DFT results

We ran r2SCAN on pentlandite-type Co9Se8 and found that its V/N is 16.6 Å3/atom.
When WCrTe4 in P-6m2 is calculated with r²SCAN+rVV10, the V/N is 26.4 Å3/atom.
When Co6Si2B in P-62m is calculated with r2SCAN, the V/N is 10.0 Å3/atom.
We ran r²SCAN+rVV10 on ordered Mg0.5Hg0.25Zn0.25S in I-42m and found that its V/N is 22.3 Å3/atom.
When SbTeSe3 in P21/m is calculated with vdW-DF-cx, the V/N is 29.1 Å3/atom.
When YCo3B2 in P6/mmm (no spin) is calculated with r2SCAN, the V/N is 10.7 Å3/atom. When YCo3B2 (P6/mmm) is measured, the volume is 11.11 Å³/atom (diffraction).
When RbOH in Cmc21 is calculated with r2SCAN, the V/N is 15.7 Å3/atom.
When TiLiKF6 in Pnma is calculated with r2SCAN, the V/N is 13.8 Å3/atom.
We ran r2SCAN on WC-type HfS and found that its V/N is 17.1 Å3/atom.
We ran HSE06+D3 on ZnErCsTe3 in Cmcm and found that its V/N is 33.3 Å3/atom. Experimentally, ZnErCsTe3 (Cmcm) has a volume of 35.01 Å³/atom (153 K, diffraction).
We ran r2SCAN on alpha-AlKH4 and found that its V/N is 15.2 Å3/atom. Experimentally, AlKH4 (Pnma) has a volume of 16.02 Å³/atom (diffraction).
We ran r²SCAN+U on Fe4Ba4O11 in P1 and found that its V/N is 13.9 Å3/atom.